Crystal & Symmetry & Case & Functional & Remark & Result & lab value \\
\hline
TaTlRa$_2$O$_6$ & No. 225 & - & r²SCAN & doubtful & hole mass (harmonic mean over directions) 0.766 m_e & - \\
W3MoCu2Al10 & P4/mmm & Zn substituting for Al (next to 6 Al, 2 Cu, 1 Mo and 3 W), 1 in 20 & r²SCAN & - & density of states within about 0.4 eV of the Fermi level 0.167 states/eV per atom & - \\
Hf$_3$Ti$_4$C$_3$N$_4$ & No. 107 & O replacing N (site 2 of 4), 25% O substitution & HISS & - & density of states within about 0.4 eV of the Fermi level 0.238 states/eV per atom & - \\
V9Cu & Cmmm & (010) surface, 7.9 Å film & vdW-DF3-opt2 & doubtful: it includes the strain energy of another functional's geometry & surface energy 2.58 J/m² & - \\
Ni$_5$Si & - & (010) film, around 11 Å in thickness & HSE & - & net magnetic moment 0.50 μB per atom & - \\
AuPdTi$_6$ & No. 200 & - & r2SCAN+SOC & - & density of states within about 0.4 eV of the Fermi level 1.141 states/eV per atom & - \\
HgCd$_4$Te$_5$ & No. 8 & (010) facet, d$_{slab}$ = 4.6 Å & PET-OMat-S (machine-learned potential) & - & surface energy 0.14 J/m² & - \\
Ta2VO6 & P-31m & (11-20) surface, 10.3 Å film & HSE12s & - & ionization potential 5.76 eV & - \\
Sb$_5$Se$_8$ & No. 216 & - & r²SCAN & - & formation energy -0.20 eV per atom & - \\
CuErGe & No. 186 & - & GGA-PBEsol & - & lattice constant a 4.193 Å; lattice constant c 7.184 Å; density 9.211 g/cm³; mean distance to the nearest neighbour 2.598 Å; shortest distance between two atoms 2.440 Å & c = 7.08 Å (polycrystal, 300 K, powder XRD) \\
zircon-type lutetium orthovanadate & - & Zn replacing vanadium, site fraction 1/6 & GGA-PBEsol & - & substitution energy 10.46 eV & - \\
PdNi2RhO6 & R3 & - & GGA-PBEsol & doubtful: the cell isn't fully relaxed & formation energy -0.75 eV per atom & - \\
Sc$_2$RbF$_7$ & No. 65 & - & rSCAN & doubtful: it includes the strain energy of another functional's geometry & formation energy -4.09 eV per atom & - \\
HfZrNb2Si2 & I4mm & Bi substituting for Si (next to 4 Hf, 4 Nb and 1 Zr), 1 in 10 & r2SCAN+SOC & - & substitution energy 2.01 eV & - \\
Ir$_2$WTi$_3$ & No. 123 & (110) facet, d$_{slab}$ = 8.8 Å & r2SCAN+rVV10 & - & work function 4.57 eV & - \\
Nb2SbO7F & Cmmm & - & r²SCAN & - & volume 12.0 Å³ per atom & - \\